DFT results

perturbation theory (r2SCAN) gives HgZnSnTe₄ (P4̄2₁m, tetragonal) (temperature: 600, bands: hse06, carriers: electrons, doping: 19) a clamped-ion permittivity ε_∞ used for AMSET transport calculations of 10.6.

DFT-PBEsol gives MgNb₆O₁₆ (P1̄, triclinic) a volumetric mass density of 5.05 g/cc and a formation energy with respect to competing phases of 49 meV atom⁻¹.

DFT-r2SCAN gives SnV₆O₁₂ (R3̄, rhombohedral) a calculated bandgap of 0.00 eV.

DFT-HSE06 gives MgBe₄Se₅ (I4̄, tetragonal) a calculated min. direct gap of 4.07 eV and a calculated E_g (with SOC) of 3.48 eV.

DFT-r2SCAN predicts that Sc4Zr3NbN8 (R-3m) has a volumetric mass density of 5.94 g/cc, a cohesive energy of 6.87 eV per atom and a Fermi-level density of states of 0.271 per eV per atom.

DFT-r2SCAN gives ScSbO₄ (111̄) (P2/c, monoclinic) a γ_surf of 1.21 J/m2.

r2SCAN+rVV10 predicts that the (010) surface of NaLiMgSiS4 (Pc) has a γ_surf of 0.49 J/m2.

DFT-r2SCAN gives pyrite-type RuS2 (Pa-3) (temperature: 300) a c-axis lattice thermal conductivity at room temperature from the Boltzmann transport equation with r2SCAN of 29.22 W/(m·K) and a lattice thermal conductivity enhancement on isotopic purification at room temperature (r2SCAN) of 8.4 %. When RuS2 (Pa-3) is measured, the thermal conductivity is 20 W/(m K) (polycrystal, 300 K).

DFT-HSE06 predicts that MgTe (F-43m) has a formation enthalpy of -1.04 eV per atom. In experiments on MgTe (phase not stated), the formation enthalpy is -50 kcal/mol (298 K).

DFT-r2SCAN predicts that Ni₃BeSi₄ (0001) (R3̄m, rhombohedral) (spin-paired calculation) has a γ_surf of 1.60 J/m2.

Boltzmann transport at a constant relaxation time (r2SCAN's bands fitted to HSE06's, with spin-orbit coupling) gives ScInSe₂ (R3̄m, rhombohedral) (temperature: 600, bands: hse06) a S (undoped, T = 600 K) of 195 μV/K.

DFT-r2SCAN gives NiCuSi₄ (P4/mmm, tetragonal) a shear elastic modulus of 21 GPa and a Young's modulus E of 61 GPa.